DFT results

* Al3PAsSb (Cm, no. 8), at the lattice parameters of Ga3PAsSb: DFT-PBEsol computed band gap 0.72 eV
* titanium selenide (TiSe2), atomically thin sheet: HSEsol (remark: doubtful: this k-mesh is coarse for a metal) electron work function 5.22 eV
* magnesium lanthanum yttrium oxide (MgLaYO4) (I4mm, no. 107): DFT (LDA) (remark: doubtful) harmonic average of the effective mass of holes over crystal directions 1.584 mₑ
* Rb2Fe2Ge2O7 (Cm, no. 8): DFT-r2SCAN maximum site-projected spin moment 3.680 μB
* ZrGa2-type TiAl2: DFT-r2SCAN mean atomic volume 15.7 Å³ per atom [observed: volume = 16.09 Å³/atom (diffraction)]
* InGaPSb (Pmn2_1, no. 31): PBE+D3 (remark: doubtful) mean density of states in a window of roughly ±0.2 eV centred on EF 0.035 states/eV per atom
* cadmium zinc telluride (CdZnTe2) (P3m1, no. 156), +0.75% uniaxial strain parallel to [11-20]: DFT-PBEsol unit cell dimension a 4.408 Å, lattice constant c 7.292 Å, ρ 5.830 g cm⁻³, average nearest-neighbor distance 2.673 Å, smallest first-neighbour distance of tellurium 2.629 Å, maximum first-shell bond length around tellurium 2.791 Å
* potassium iron selenide (KFeSe2) (C2/c, no. 15), (001) in-plane biaxial strain of -1%: SevenNet-l3i5 (machine-learned potential) energy relative to the unstrained structure 0.536 meV/atom, half-trace of the in-plane stress tensor (compression negative) -0.318 GPa